Simulation summary

DFT (PBEsol) predicts that intermetallic Co2Pt (P-3m1, No. 164) (+2% biaxial strain parallel to (0001)) has a volume of 12.6 Å³/atom.
DFT (PBEsol) gives Cu3GeS4 (Pmn2_1, No. 31) a volume of 17.6 Å³/atom. Experiment gives Cu3GeS4 (C2/c) a volume of 28.57 Å³/atom (296 K, diffraction).